DFT results

formula & symmetry & system & theory & remark & computed VBM–CBM gap [eV] & expt. \\
\hline
rutile GeO2 & P42/mnm & (100) surface, 11.1 Å film & DFT-PBEsol & - & 2.06 & bulk GeO2 (rutile, P42/mnm): band gap 4.68 eV (10 K, optical absorption) \\
Ga2Al4AsPSb4 & P3m1 & - & DFT-PBE & doubtful: the gap is so narrow that the bands may be crossed or inverted & 0.08 & - \\
Si$_{5}$C$_{3}$Ge$_{2}$ & Cm & - & DFT (LDA) & - & 0.00 & - \\
hafnium zirconium selenide HfZr$_{2}$Se$_{6}$ & P$\bar{3}$1m & sheet, 1-layer & r²SCAN+rVV10 & - & 0.71 & - \\